Simulation summary

## Ca3WO6 [R-3]
DFT (r2SCAN) results
volume: 13.9 A^3/atom
experiment: Ca3WO6 (P21/c): volume = 12.91 Å³/atom (diffraction)

## BiMnO3 (bismuth manganite) [R3m]
r2SCAN+U+rVV10 results
maximum local magnetic moment: 3.49 μB
magnetization: 0.74 T
absolute DOS spin polarization at EF: 100 %
experiment: BiMnO3 (monoclinic perovskite, C2): ordered moment = 3.2 μB (for Mn, 20 K, neutron powder diffraction); BiMnO3 (phase not stated): saturation moment per atom = 0.72 μB (polycrystal, bulk)

## CoF4 (cobalt tetrafluoride) [Fdd2]
r2SCAN+U results
calculated density: 3.84 g/cc
decomposition energy ΔEd (compound minus competing phases): 57 meV/atom

## Cs2CaI2Cl2 [I4/mmm]
hybrid DFT (HSE06) results
calculated minimum direct band gap: 5.41 eV

## LiAlC [P4/nmm]
hybrid DFT (HSE06) results
calculated band gap: 2.33 eV

## Mg2Ag [P-62m]
DFT (PBE) results
G: 25 GPa
modulus of elasticity: 64 GPa

## CaBr2 (calcium bromide) [P-3m1]
DFT (PBE) results
magnetization M: 0.00 μB/atom

## Bi2CdTiO6 [R3]
DFT (r2SCAN) results
calculated band gap: 3.10 eV

## Na3Fe4O8 [R-3m]
DFT (r2SCAN) results
calculated density: 4.20 g/cc
decomposition energy ΔEd (compound minus competing phases): 56 meV/atom
cohesive energy (E_coh): 4.65 eV atom⁻¹
N(EF): 0.02 per eV per atom

## Th2GeSi [Cm]
DFT (r2SCAN) results
formation energy from the elements: -0.74 eV atom⁻¹

## Li5Fe3Al2O10 [Pm]
r2SCAN+U results
volume: 10.5 A^3/atom

## CaRu2GeAs [I4mm]
r2SCAN+rVV10 results
volume: 17.8 A^3/atom

## Sc2AlGe2 [P4/mbm], temperature: 1600
PET-MAD, by classical dynamics at 300 K results
linear CTE at 300 K (MD, universal potential): 14.2 ×10⁻⁶ K⁻¹

## α-molybdenum(VI) oxide, compare: structure
LDA against the same structure results
total energy in the local density approximation minus that of the lower structure in the attempt's report: 47 meV/atom

## FeO2 [P2/c]
r2SCAN+U results
magnetization M: 0.00 μB/atom

## As2O3 [R3m]
HSE06+D3 results
calculated band gap: 4.45 eV
experiment: As2O3 (monoclinic, P21/c): band gap = 4.0 eV